Simulation summary

According to r2SCAN, high-pressure clinoenstatite (magnesium metasilicate) [C2/c] (remark: without LO-TO splitting) has a top zone-centre optical mode of 1072 1/cm. Experiment gives MgSiO3 (R-3) a highest zone-centre phonon of 802 cm⁻¹ (powder, 293 K, Raman spectroscopy).

According to r2SCAN+U and HSE06, CaMn$_2$SnO$_6$ [R3] (remark: signs depend on the cell's orientation) has a piezoelectric stress coefficient e$_{11}$ of -0.09 C m⁻², a piezoelectric stress coefficient e$_{14}$ of -0.23 C m⁻², a piezoelectric stress coefficient e$_{15}$ of 0.29 C m⁻², a piezoelectric stress coefficient e$_{22}$ of -0.10 C m⁻², a piezoelectric stress coefficient e$_{31}$ of 0.24 C m⁻² and a piezoelectric stress coefficient e$_{33}$ of 1.19 C m⁻².

According to r2SCAN, AgZn$_3$GaS$_5$ [P1] (remark: signs depend on the cell's orientation) has an ionic part of the EO coefficient r$_{11}$ of 0.79 pm/V, an ionic part of the EO coefficient r$_{21}$ of -0.55 pm/V, an ionic part of the EO coefficient r$_{31}$ of -0.50 pm/V, an ionic part of the EO coefficient r$_{53}$ of -0.46 pm/V, an ionic part of the EO coefficient r$_{62}$ of -0.44 pm/V and an ionic part of the EO coefficient r$_{22}$ of 0.07 pm/V.

At the HSE06 with spin–orbit coupling level, conduction electrons in CH$_4$N$_3$Rb (rubidium guanidinate) [Pnma] shows a Seebeck coefficient α for a doping density of 1e+18/cm³ at 900 K of -766 μV K⁻¹, a Seebeck coefficient α for a doping density of 1e+19/cm³ at 900 K of -568 μV K⁻¹, a Seebeck coefficient α for a doping density of 1e+20/cm³ at 900 K of -369 μV K⁻¹ and a Seebeck coefficient α for a doping density of 1e+21/cm³ at 900 K of -170 μV K⁻¹.

According to HSE06 with spin–orbit coupling, K$_2$GeAs$_2$ [Ibam] has an intrinsic Seebeck coefficient at 900 K with DOS scattering of -164 μV K⁻¹.

At the r2SCAN+rVV10 and r2SCAN level, chalcopyrite MgGeSb$_2$ shows a Fröhlich polaron coupling constant for holes of 0.078, a hole-polaron binding energy E$_b$ of 2.2 meV and an effective LO phonon energy ħω_LO of 28 meV.

According to r2SCAN+rVV10, BaPb$_2$(CO$_3$)$_2$F$_2$ [R$\bar{3}$m] has an energy above the convex hull of 0.0 meV atom⁻¹, an energy of cohesion of 5.47 eV atom⁻¹, a D$_{calc}$ of 6.65 g cm⁻³ and an E$_{form}$ (SOC) of -2.129 eV atom⁻¹.

According to r2SCAN with spin–orbit coupling, electrons in RuSe2 [Pa-3] (remark: The undoped crystal's own electrons and holes change the coefficient by 10 μV/K or more up to 10¹⁸ per cm³ at 600 K and up to 10¹⁹ at 900 K, and the second set's often at heavier doping and lower temperature too. Those values hang on the gap, and on giving electrons and holes the same relaxation time. r2SCAN usually makes a gap too narrow. HSE06 gives these bands a gap of 1.24 eV) has a Seebeck coefficient α for a doping density of 1e+18/cm³ at 300 K of -348 μV K⁻¹, a Seebeck coefficient α for a doping density of 1e+19/cm³ at 300 K of -164 μV K⁻¹ and a Seebeck coefficient α for a doping density of 1e+20/cm³ at 300 K of -48 μV K⁻¹.

According to r2SCAN with spin–orbit coupling, AgZn$_2$InS$_4$ [I$\bar{4}$2m] has an intrinsic a-axis thermopower at 900 K of -567 μV K⁻¹ and an intrinsic Seebeck coefficient along the c axis at 900 K of -605 μV K⁻¹.

According to r2SCAN with spin–orbit coupling, hole carriers in VBO$_4$ [I$\bar{4}$] has a Seebeck coefficient α for a doping density of 1e+18/cm³ at 600 K of 854 μV K⁻¹, a Seebeck coefficient α for a doping density of 1e+19/cm³ at 600 K of 656 μV K⁻¹, a Seebeck coefficient α for a doping density of 1e+20/cm³ at 600 K of 457 μV K⁻¹ and a Seebeck coefficient α for a doping density of 1e+21/cm³ at 600 K of 262 μV K⁻¹.

According to r2SCAN+rVV10, rocksalt calcium polonide (T/K = 300) has a percentage ratio of third-order to harmonic forces under classical thermal sampling of 20, a percent 4-phonon contribution to τ⁻¹ of heat-carrying phonons of 22 and an off-diagonal contribution to lattice thermal conductivity in percent of 0.00.

At the r2SCAN level, SrCa$_5$O$_6$ [C2/m] (T/K = 600) shows a median phonon MFP for thermal transport of 21 nm, a median group velocity v$_g$ of the heat carriers of 4.1 km/s and a median lifetime of heat-carrying phonons of 4.4 ps.

According to r2SCAN, ZrCuGe$_2$ [P4/nmm] has an rms vibrational amplitude of zirconium along a single axis at T = 0 K of 0.035 Å, an rms vibrational amplitude of copper along a single axis at T = 0 K of 0.043 Å and an rms vibrational amplitude of germanium along a single axis at T = 0 K of 0.040 Å.

At the r2SCAN with spin–orbit coupling level, Ca$_2$BiF [P2$_1$/c] (remark: The undoped crystal's own electrons and holes change the coefficient by 10 μV/K or more up to 10¹⁸ per cm³ at 900 K, and the second set's often at heavier doping and lower temperature too. Those values hang on the gap, and on giving electrons and holes the same relaxation time. r2SCAN usually makes a gap too narrow) shows an equilibrium electron-hole pair density of the undoped crystal at 600 K of 1.6e+15 cm^-3 and an equilibrium electron-hole pair density of the undoped crystal at 900 K of 1.2e+17 cm^-3.

At the r2SCAN+rVV10 level, zincblende gallium antimonide (T/K = 300) shows a lattice thermal conductivity of 38 W/(m·K), a κ$_L$ (isotopically pure) of 39 W/(m·K), a polycrystalline lattice thermal conductivity (100 nm grain size) of 11 W/(m·K), a phonon thermal diffusivity of 27 mm²/s, a volumetric specific heat at constant volume of 1.39 MJ/(m³ K) and a heat-capacity-weighted anharmonic linewidth (% of frequency) of 0.48. When GaSb (F-43m) is measured, the thermal conductivity is 0.35 W/(cm K) (cubic, 298 K).

According to r2SCAN+U, Mg$_{14}$MnVO$_{16}$ [P4/mmm] has a r.m.s. amplitude of thermal vibration of Mg along the c-axis at T = 298 K of 0.064 Å, a u$_{rms}$,⊥c(Mg, 298 K) of 0.064 Å, a r.m.s. amplitude of thermal vibration of Mn along the c-axis at T = 298 K of 0.059 Å, a u$_{rms}$,⊥c(Mn, 298 K) of 0.064 Å, a r.m.s. amplitude of thermal vibration of V along the c-axis at T = 298 K of 0.052 Å and a u$_{rms}$,⊥c(V, 298 K) of 0.054 Å.

According to HSE06, ZnGaCrO$_4$ [Imma] has an electronic part of the relative permittivity (ε$_{el}$) of 4.00, a refractive index n of 2.00, a Δn of 0.051, a below-bandgap Fresnel reflectance of 0.111 and an electronic polarisability of 8.64 Å³ per formula unit.

At the r2SCAN with spin–orbit coupling level, hole carriers in SrHfV$_2$O$_8$ [C2/m] shows a Seebeck coefficient α for a doping density of 1e+18/cm³ at 900 K of 788 μV K⁻¹, a Seebeck coefficient α for a doping density of 1e+19/cm³ at 900 K of 590 μV K⁻¹, a Seebeck coefficient α for a doping density of 1e+20/cm³ at 900 K of 392 μV K⁻¹ and a Seebeck coefficient α for a doping density of 1e+21/cm³ at 900 K of 201 μV K⁻¹.

At the r2SCAN+rVV10 level, Cu3(TeO3)2Br2 [C2/m] shows an energy above the convex hull of 6 meV atom⁻¹, an energy of cohesion of 3.74 eV atom⁻¹, a D$_{calc}$ of 5.19 g cm⁻³ and an E$_{form}$ (SOC) of -0.856 eV atom⁻¹.

According to r2SCAN, La3SbO3 [C2/m] has a pressure dependence ∂ν$_i$/∂P of the highest-frequency vibration of 6.2 cm-1/GPa, a Grüneisen parameter of the highest-frequency mode of 1.13, a lowest mode gamma of vibrations at 50 cm-1 or higher of 0.0 and a B of 85 GPa.

According to r2SCAN, rocksalt lutetium monosulfide has an rms vibrational amplitude of lutetium along a single axis at T = 0 K of 0.035 Å and an rms vibrational amplitude of sulfur along a single axis at T = 0 K of 0.046 Å.

At the r2SCAN+rVV10 and r2SCAN level, ordered ZnTe$_{0.5}$Se$_{0.5}$ [I$\bar{4}$2d] shows a maximum longitudinal piezoelectric modulus e of 0.02 C m⁻², a maximum d$_{33}$ over all directions of 0.3 pC/N, a maximum piezoelectric strain constant in shear of 0.6 pC/N, a magnitude of the hydrostatic piezoelectric strain constant of 0.0 pC/N, a maximum longitudinal piezoelectric voltage coefficient g$_{33}$* of 3.1 mV m/N and a max. thickness-mode k² of 0.0 %.

At the r2SCAN with spin–orbit coupling level, holes in Cs2S2O8 [P21/c] (remark: The holes are so heavy that they may hop rather than move in bands, which the calculation assumes) shows a Seebeck coefficient α for a doping density of 1e+18/cm³ at 300 K of 802 μV K⁻¹, a Seebeck coefficient α for a doping density of 1e+19/cm³ at 300 K of 603 μV K⁻¹, a Seebeck coefficient α for a doping density of 1e+20/cm³ at 300 K of 404 μV K⁻¹ and a Seebeck coefficient α for a doping density of 1e+21/cm³ at 300 K of 201 μV K⁻¹.

At the r2SCAN level, the Si 2p core level of orthorhombic SiSe2 [Ibam] (reference: silicon, in space group 227) shows a binding energy E$_B$ (E$_{VBM}$ = 0) of 100.54 eV, a XPS binding energy shift of 1.75 eV, a core-level binding energy shift due to initial-state effects of 1.17 eV and a final-state contribution to the core-level shift of 0.58 eV.